Simulation summary

Nb2Ti3Mo4 [P-3m1] was studied in HISS, where its cell volume per atom equals 16.2 Å^3/atom.
W₃B₄ [Immm, #71] was studied in HSE06, where its theoretical band gap equals 0.00 eV.
CaH₂ [Fm3̄m, #225] was studied in BLYP+D3, where its cell volume per atom equals 13.1 Å^3/atom. In experiments on CaH2 (Pnma), the volume is 11.98 Å³/atom (diffraction).
Within r²SCAN+D3(BJ), InAlCl₆ [C2, #5] (+1.5% uniaxial strain along [100]) is found to have a cell volume per atom of 24.4 Å^3/atom.
CsAgRuCl₆ [P312, #149] was studied in r²SCAN+rVV10, where its total magnetic moment per atom equals 0.22 μB/atom.
Cs₂AgBiCl₆ double perovskite [Fm3̄m, #225] (-0.75% biaxial strain in the (001) plane) was studied in LDA, where its theoretical band gap equals 1.60 eV. As measured, unstrained Cs2AgBiCl6 (Fm-3m) has a band gap of 2.5 eV (single crystal, diffuse reflectance).
Within vdW-DF3-opt1, tetragonal Mo2B [I4/mcm] (+0.5% uniaxial strain along [001]) is found to have a density of states N(E) averaged over approximately EF ± 0.2 eV of 0.706 states/eV per atom.
Within WC+SOC, antiperovskite La3InN [Pm-3m] (+4.5% biaxial strain in the (001) plane) is found to have a density of states N(E) averaged over approximately EF ± 0.2 eV of 0.568 states/eV per atom.
α-CF₄ was studied in HSE06+D3, where its theoretical band gap equals 11.84 eV.
SbAlF₆ [R3̄, #148] was studied in LAK (remark: doubtful: it includes the strain energy of another functional's geometry), where its enthalpy of formation equals -3.19 eV atom⁻¹.
Within HSE06, SrRuO₃ [P6₃mc, #186] (at 15 GPa) is found to have a density of states N(E) averaged over approximately EF ± 0.2 eV of 0.475 states/eV per atom.
FeCl2F6 [R-3] was studied in LDA+U, where its total magnetic moment per atom equals 0.22 μB/atom.